- VPdTe2S2 (P2/m): DFT-r2SCAN volume 22.3 Å³/atom
- monoclinic Ru2PtNi intermetallic (C2/m, #12): DFT-PBE volume 13.6 Å³/atom
- orthorhombic NaBCl4 (Cmcm, #63): PBE+D3(BJ) volume 23.3 Å³/atom
- berlinite (aluminium phosphate) (P3121, #152), biaxial ε∥ = +1.6%, (0001) plane: DFT-PBEsol volume 13.6 Å³/atom [experimental value: unstrained AlPO4 (P3221): volume 12.88 Å³/atom (298 K, diffraction)]
- h-boron nitride (P63/mmc, #194), -1.2% [11-20] uniaxial strain: rev-vdW-DF2 volume 8.9 Å³/atom [experimental value: unstrained BN (P63/mmc): volume 9.04 Å³/atom (diffraction)]
- monoclinic BiSbBr (Cm, #8): DFT (LDA) volume 31.3 Å³/atom
- WMo (Cmmm): DFT-PBEsol volume 15.5 Å³/atom
- hexagonal Ga2NCl (P-6m2, #187): DFT (LDA) volume 19.0 Å³/atom
- rhombohedral Ta2CSi (R-3m, #166): LAK volume 14.3 Å³/atom
- orthorhombic tantalum niobium vanadium carbide (Ta2Nb2VC5) (Imm2, #44): DFT-PBE volume 10.9 Å³/atom
- hexagonal Rb4PCl (P-6m2, #187): PET-OMat-S (machine-learned potential) volume 38.8 Å³/atom
- tetragonal Al2SbAs (P-4m2, #115): DFT-r2SCAN volume 26.1 Å³/atom